Computed values

Formula; Space group; System; expt.; Method; Remark; Result
CuZr2S4; I4_1/amd; -; -; DFT-r2SCAN; -; "lattice constant a 7.352 Å; lattice constant c 10.41 Å"
V2TiN; P4/nmm; -; -; DFT-r2SCAN; -; "lattice constant a 3.023 Å; lattice constant c 10.18 Å"
NiNbHfGe2; C2/m; Ti at the Hf position (Ti_Hf), 1 in 6; -; DFT-r2SCAN; -; "lattice constant a 9.627 Å; lattice constant b 3.886 Å; lattice constant c 9.416 Å; mean distance from the doped site to its 9 nearest neighbours 2.775 Å; change in volume per atom -0.779 %"
Sr2CN2ClBr; Cm; -; -; DFT-HSE06; -; "lattice constant a 9.785 Å; lattice constant b 4.313 Å; lattice constant c 7.476 Å"
RhSi2; C2/m; Pd at the Rh position (Pd_Rh) (site 2 of 2), 1 in 12; -; DFT-PBEsol; -; "lattice constant a 5.584 Å; lattice constant b 11.06 Å; lattice constant c 5.587 Å; mean distance from the doped site to its 9 nearest neighbours 2.536 Å; change in volume per atom 0.404 %"
platinous sulfide (PtS); P4_2/mmc; Ag at the Pt position (Ag_Pt), 1 in 16; -; DFT-r2SCAN; -; "lattice constant a 3.510 Å; lattice constant c 6.137 Å; mean distance from the doped site to its 4 nearest neighbours 2.445 Å; change in volume per atom 1.216 %"
Ba2MnWO6; I4/mmm; F substituting for O, 1 in 18; -; DFT-PBEsol; not the ground state; "lattice constant a 5.785 Å; lattice constant c 8.095 Å; mean distance from the doped site to its 2 nearest neighbours 2.186 Å; change in volume per atom 1.244 %"
Ni3PtSc4; R-3m; -; -; DFT-r2SCAN; -; "lattice constant a 4.504 Å; lattice constant c 22.06 Å; density 7.082 g/cm³; mean distance to the nearest neighbour 2.711 Å; shortest distance between two atoms 2.698 Å"
Pt2ZrHfLa2; C2/c; -; -; DFT-r2SCAN; -; "lattice constant a 9.462 Å; lattice constant b 13.78 Å; lattice constant c 6.689 Å"
Pd9MnTi2; P4/mmm; Mg at the Mn position (Mg_Mn), 1 in 4; -; DFT-r2SCAN; -; "lattice constant a 3.898 Å; lattice constant c 11.72 Å; mean distance from the doped site to its 12 nearest neighbours 2.798 Å; change in volume per atom 0.193 %"
Ga2STe2; Imm2; -; -; DFT-r2SCAN; -; "lattice constant a 4.139 Å; lattice constant b 12.02 Å; lattice constant c 5.881 Å"
GaPd2CaGe; P4/nmm; -; -; DFT-r2SCAN; -; "lattice constant a 4.177 Å; lattice constant c 10.70 Å"
M-yttrium orthotantalate; C2/c; Sc at the Ta position (Sc_Ta), 1 in 4; -; DFT-r2SCAN; -; "lattice constant a 7.019 Å; lattice constant b 10.95 Å; lattice constant c 5.128 Å; mean distance from the doped site to its 4 nearest neighbours 2.059 Å; change in volume per atom 0.852 %"
PdTe2; P-3m1; Au substituting for Pd, 1 in 9; -; DFT-r2SCAN; -; "lattice constant a 4.082 Å; lattice constant c 5.227 Å; mean distance from the doped site to its 6 nearest neighbours 2.821 Å; change in volume per atom 0.730 %"
Zn2Ga3Al3; Immm; -; -; DFT-r2SCAN; -; "lattice constant a 3.939 Å; lattice constant b 3.943 Å; lattice constant c 16.51 Å; density 5.449 g/cm³; mean distance to the nearest neighbour 2.787 Å; shortest distance between two atoms 2.787 Å"
Ni2Fe3; Pmna; -; -; DFT-r2SCAN; -; "lattice constant a 4.084 Å; lattice constant b 2.456 Å; lattice constant c 11.36 Å; density 8.303 g/cm³; mean distance to the nearest neighbour 2.370 Å; shortest distance between two atoms 2.313 Å"
BaAgSn; P4/nmm; -; -; DFT-r2SCAN; -; "lattice constant a 4.948 Å; lattice constant c 7.786 Å"
GaBaP2O8; P-3; -; -; DFT-r2SCAN; -; "lattice constant a 4.961 Å; lattice constant c 7.456 Å"
full-Heusler AlCo2Mn; -; -; a = 5.749 Å; DFT-PBEsol; -; "lattice constant a 5.625 Å; density 7.457 g/cm³; mean distance to the nearest neighbour 2.436 Å; shortest distance between two atoms 2.436 Å"
copper(II) tantalate (CuTa2O6); Immm; Sn at the Ta position (Sn_Ta), 1 in 8; -; DFT-r2SCAN; -; "lattice constant a 7.437 Å; lattice constant b 7.537 Å; lattice constant c 7.603 Å; mean distance from the doped site to its 6 nearest neighbours 2.051 Å; change in volume per atom 0.174 %"
Ta2Mo13; P-1; -; -; DFT-r2SCAN; -; "lattice constant a 5.252 Å; lattice constant b 7.082 Å; lattice constant c 7.090 Å"
WNb2TaP4; Pmm2; Ti at the Nb position (Ti_Nb) (site 2 of 2), 1 in 8; -; DFT-r2SCAN; -; "lattice constant a 3.295 Å; lattice constant b 3.317 Å; lattice constant c 11.30 Å; mean distance from the doped site to its 6 nearest neighbours 2.499 Å; change in volume per atom -0.283 %"
CoSc2Mg; P4/mmm; -; -; DFT-PBEsol; -; "lattice constant a 3.088 Å; lattice constant c 7.973 Å; density 3.781 g/cm³; mean distance to the nearest neighbour 2.764 Å; shortest distance between two atoms 2.656 Å"
Al4Cu4WTa3; Cm; Ti at the Ta position (Ti_Ta) (next to 7 Al, 5 Cu, 1 Ta and 3 W), 1 in 9; -; DFT-r2SCAN; -; "lattice constant a 8.463 Å; lattice constant b 5.004 Å; lattice constant c 7.982 Å; mean distance from the doped site to its 16 nearest neighbours 2.920 Å; change in volume per atom -0.018 %"
SrWO4; C2/c; Pb substituting for Sr, 1 in 4; -; DFT-r2SCAN; -; "lattice constant a 7.700 Å; lattice constant b 11.96 Å; lattice constant c 5.445 Å; mean distance from the doped site to its 8 nearest neighbours 2.621 Å; change in volume per atom 0.715 %"
Zr3GeO8; I-42m; Pt at the Zr position (Pt_Zr) (4-fold site), 1 in 12; -; DFT-HSE06; -; "lattice constant a 4.992 Å; lattice constant c 10.51 Å; mean distance from the doped site to its 4 nearest neighbours 2.005 Å; change in volume per atom 0.204 %"
SnTi4PN2; P-6m2; -; -; DFT-r2SCAN; -; "lattice constant a 3.138 Å; lattice constant c 12.43 Å"
BiAgOSe; P4/nmm; -; -; DFT-r2SCAN; -; "lattice constant a 3.992 Å; lattice constant c 9.573 Å"
strontium tin oxide (SrSnO3); Imma; Rb at the Sr position (Rb_Sr), 1 in 6; -; DFT-r2SCAN; -; "lattice constant a 5.750 Å; lattice constant b 8.112 Å; lattice constant c 5.783 Å; mean distance from the doped site to its 5 nearest neighbours 2.867 Å; change in volume per atom 1.154 %"
NiPt9Mg2; P4/mmm; Zn at the Mg position (Zn_Mg), 1 in 8; -; DFT-r2SCAN; -; "lattice constant a 3.897 Å; lattice constant c 11.72 Å; mean distance from the doped site to its 12 nearest neighbours 2.758 Å; change in volume per atom 0.112 %"
Ga3Sc4Ge; Pmm2; -; -; DFT-r2SCAN; -; "lattice constant a 3.824 Å; lattice constant b 4.061 Å; lattice constant c 10.14 Å"
SnSb2Te4; R-3m; S at the Te position (S_Te) (3-fold site), 1 in 16; -; r2SCAN+rVV10; -; "lattice constant a 4.308 Å; lattice constant c 41.96 Å; mean distance from the doped site to its 3 nearest neighbours 2.696 Å; change in volume per atom -1.455 %"